C22H14N8O14 [P-1] | HSE | theoretical band gap 2.82 eV
Ta₄S₉Br₈ [I4mm] | HSE | theoretical band gap 1.81 eV
Eu(IO3)2 [C2/c] | HSE | theoretical band gap 0.95 eV
Rb3TaPo2S2 [Fmm2] | HSE | theoretical band gap 2.21 eV
Li₅Ni₄CoO₁₀ [C2/m] | HSE | theoretical band gap 0.49 eV
Mg4SnBiN [Cmcm] | HSE | theoretical band gap 0.00 eV
RbKFe2Br8 [P-1] | HSE | theoretical band gap 3.05 eV
CsRb₂ZrCl₈ [P2/m] | HSE | theoretical band gap 1.81 eV
Cs3BaCd2Cl9 [P-3m1] | r2SCAN+rVV10 | theoretical band gap 3.91 eV
BaFe₂S₃ [Pm] | HSE | theoretical band gap 2.11 eV [experiment: BaFe2S3 (Cmcm): band gap 0.16 eV (Arrhenius fit of resistivity)]
BaSrZrNbO₆ [F4̄3m] | r²SCAN | theoretical band gap 0.00 eV
KPtTeO₆ [P312] | HSE | theoretical band gap 1.12 eV